1. cubic Ag2 Nb1 O6 V1 (Fm3̄m, no. 225): DFT-r2SCAN density 6.601 g/cm³, mean distance to the nearest neighbour 2.055 Å, lattice constant a 7.711 Å, mean distance from the Ag site to its 12 nearest neighbours 2.727 Å
2. fcc Fe: DFT-r2SCAN (remark: not the ground state; doubtful) volume 12 Å³/atom [measured: volume 11.89 Å³/atom (diffraction)]
3. monoclinic Ag5 In3 O4 (Cm, no. 8): DFT-PBEsol shortest distance from Ag to its first shell of neighbours 2.025 Å, longest distance from Ag to its first shell of neighbours 2.135 Å
4. orthorhombic Al1 In1 N2 (Pna2₁, no. 33): DFT-r2SCAN volume 13 Å³/atom
5. monoclinic B2 In1 N2 P1 (Cm, no. 8): DFT-r2SCAN (remark: doubtful: it includes the strain energy of another functional's geometry) formation energy -0.2 eV/atom
6. tetragonal Mg3 O4 Zn1 (P4/mmm, no. 123): PBE+D3 energy relative to the Pmmm structure 1.20 meV/atom
7. orthorhombic B4 Mn1 Mo1 (Pmmm, no. 47): DFT-r2SCAN magnetic moment 0.0 μB/atom
8. GaAlAs2 (P-3m1): DFT-PBEsol volume 19 Å³/atom
9. hexagonal Be1 La2 Sb2 Te1 (P6̄m2, no. 187): GW (G₀W₀@PBE) theoretical smallest direct gap 1.641 eV
10. cubic Ge1 Se1 (F4̄3m, no. 216): MACE-MPA-0 (machine-learned potential) (remark: doubtful: it includes the strain energy of another functional's geometry) formation energy 0.0 eV/atom [measured: Ge1 Se1 (Pnma): formation enthalpy -50.3 kJ/mol, or -0.261 eV/atom (298.15 K, fluorine combustion calorimetry)]
11. monoclinic Ge1 O6 Si1 Sn1 (P2, no. 3): rigid-ion Morse (force field) volume 18 Å³/atom
12. orthorhombic C3 Nb1 Si1 Ta3 (Immm, no. 71): PET-OMAD-S (machine-learned potential) formation energy -0.3 eV/atom
13. tetragonal Ca1 O3 Os1 (I4/mcm, no. 140), +2.25% uniaxial strain along [110]: DFT-PBE mean transverse strain -0.550 %
14. monoclinic As3 Ga4 P1 (Pc, no. 7): r2SCAN+rVV10 volume 22 Å³/atom
15. orthorhombic Al2 B2 N3 P1 (Pmm2, no. 25), at 1 GPa: rev-vdW-DF2 (remark: doubtful) hole mass (harmonic mean over directions) 0.885 m_e
16. CuS, sheet, on the lattice of FeS: DFT-PBEsol density of states within about 0.2 eV of the Fermi level 0.921 states/eV per atom